Experiment gives NaMnO2 (C2/m) an ordered moment of 2.92 μB (for Mn, neutron powder diffraction). NaMnO2 [P2/c] was studied in DFT-r2SCAN, where its largest local magnetic moment (spin contribution) equals 3.217 μB.
Within DFT-PBE, the (001) cubic EuTe surface [Fm-3m, #225] (15.9 Å film) is found to have a largest local magnetic moment (spin contribution) of 7.037 μB.
Within DFT-PBE, the (11-20) rhombohedral MgNiO2 surface [R-3m, #166] (7.5 Å film) is found to have a largest local magnetic moment (spin contribution) of 1.532 μB.
When CrCuS2 (R3m) is measured, the ordered moment is 2.37 μB (for Cr, by neutron diffraction). Within DFT-r2SCAN, rhombohedral CrCuS2 [R3m, #160] is found to have a largest local magnetic moment (spin contribution) of 2.997 μB.
Within DFT-PBE, orthorhombic FeNbO4 [F222, #22] is found to have a largest local magnetic moment (spin contribution) of 3.557 μB.
A sheet of Cl2Co was studied in DFT-PBE, where its largest local magnetic moment (spin contribution) equals 2.467 μB.
A sheet of rhombohedral CrSiTe3 [R-3, #148] (2 layers) was studied in DFT (LDA), where its largest local magnetic moment (spin contribution) equals 2.830 μB and its hole conductivity effective mass (directional harmonic mean) equals 0.246 m₀.
Within HSEsol, Pr2Ni2I [P63/mmc] is found to have a largest local magnetic moment (spin contribution) of 2.177 μB.